| Formula | Symmetry | System | Theory | Remark | Result | lab value |
|---|---|---|---|---|---|---|
| monoclinic AgInS2 | C2/m | - | PBE0 | - | atomic volume 24.2 Å^3/atom | AgInS2 (R-3m): volume = 19.76 Å³/atom (diffraction) |
| tetragonal Mg2ZrFeRh4 | P4/mmm | Sn-for-Mg substitution (site 1 of 2), 1/8 substitution | r²SCAN | - | DOS within ~0.4 eV of E_F 0.260 states/eV per atom; DOS spin polarization near E_F -8.31 %; net spin magnetization integrated over the cell 17.98 μ_B; highest spin moment of any atom 3.533 μ_B | - |
| cubic Hf3Zn3N | Fd-3m | In-for-Hf substitution, 1/12 substitution | HISS | - | DOS within ~0.4 eV of E_F 0.428 states/eV per atom | - |
| EuPd3 | Pm-3m | (111) surface, 4.7 Å film | PBEsol | - | DOS within ~0.2 eV of E_F 3.102 states/eV per atom; DOS spin polarization near E_F 76.28 %; highest spin moment of any atom 6.603 μ_B | - |
| tetragonal TiS2 | I41/amd | Ru-for-Ti substitution, 1/8 substitution | r²SCAN | doubtful: the moment doesn't fit the electron count, so bands are partly filled on this k-mesh | net spin magnetization integrated over the cell 1.752 μ_B; highest spin moment of any atom 1.033 μ_B | - |
| monoclinic MgMoO4 | C2/c | N-for-O substitution (2-fold site), 1/24 substitution | DSH | - | calculated ε(lowest unoccupied) − ε(highest occupied) 3.270 eV; net spin magnetization integrated over the cell 1 μ_B; highest spin moment of any atom 0.662 μ_B | - |
| rhombohedral Fe2PtNi | R-3m | (11-20) surface plane, thickness t = 6.5 Å | r²SCAN | - | surface energy 2.00 J/m^2 | - |
| triclinic AuGaTe3 | P-1 | - | PET-OMat-S (machine-learned potential) | - | ΔE_f -0.17 eV/atom | - |
| Ca6Pd5Ag | - | slab model of the (010) surface, ≈15-Å-thick layer, film plane {110} in the underlying cubic frame, outermost Ca exchanged for Sr | MS-PBEl | - | DOS within ~0.2 eV of E_F 0.310 states/eV per atom | - |
| tetragonal YZr2Ga9 | P4/mmm | - | r²SCAN | - | lattice parameter a 4.130 Å; c 12.47 Å | - |
| orthorhombic Sc3Hf4Zr4 | Immm | (001) surface plane, thickness t = 17.4 Å | PET-OMat-S (machine-learned potential) | - | surface energy 1.71 J/m^2 | - |
| MoRh3Zn2 | P4/mmm | (101) surface, 8.2 Å film | r2SCAN+SOC | - | surface energy 2.27 J/m^2 | - |
| tetragonal In2B25P27 | I-4m2 | middle pair | PBEsol | - | calculated largest E_g near the Fermi energy 0.763 eV; calculated ε(lowest unoccupied) − ε(highest occupied) 0.763 eV | - |
| monoclinic W5Mo7 | C2/m | - | PBEsol | - | DOS within ~0.4 eV of E_F 0.574 states/eV per atom; G_H 140.1 GPa; Hill Young's modulus E_H 363.5 GPa; polycrystalline Poisson's ratio ν (Hill average) 0.297; isotropic aggregate V_P 5.845 km/s; polycrystalline shear wave velocity 3.138 km/s | - |
| NaCl-type AmP | - | (110) surface plane, thickness t = 11.9 Å | PBEsol+SOC | - | magnetization M 2.82 μB/atom | - |
| LaScC | Pmmn | neutral C vacancy, 36-atom cell | PBEsol | doubtful: the average over energy may be far from the value at the Fermi level itself, and can even change the other way | DOS within ~0.4 eV of E_F 1.003 states/eV per atom | - |